{"formula": "orthorhombic barium indium oxide", "case": "+1.5% [001] uniaxial strain", "xc": "HSE06", "calculated band gap [eV]": 2.13, "experiment": "Ba2In2O5 (Ima2): optical gap 2.94 eV (at an unstated temperature, by diffuse reflectance spectroscopy, on a polycrystal)"}